1. ordered Sn<sub>0.5</sub>Ge<sub>0.5</sub>O<sub>2</sub> (space group Cmmm, no. 65): PBE0 calculated widest DOS gap near the Fermi level E<sub>F</sub> 3.717 eV, calculated electronic gap between occupied and empty levels 3.717 eV
2. SnSrS<sub>3</sub> (space group Cmcm, no. 63): HISS calculated widest DOS gap near the Fermi level E<sub>F</sub> 1.505 eV, calculated electronic gap between occupied and empty levels 1.505 eV
3. chalcopyrite GaCuTe<sub>2</sub>, bismuth on the copper site, 1 in 8: DFT-r2SCAN calculated widest DOS gap near the Fermi level E<sub>F</sub> 0.513 eV, calculated electronic gap between occupied and empty levels 0.000 eV [measured: undoped GaCuTe2 (chalcopyrite, I-42d): band gap 1.24 eV (direct)]
4. t-VLaO<sub>4</sub>: r2SCAN0 calculated widest DOS gap near the Fermi level E<sub>F</sub> 5.748 eV, calculated electronic gap between occupied and empty levels 5.748 eV [measured: VLaO4 (monoclinic monazite, P21/c): band gap 3.5 eV (powder)]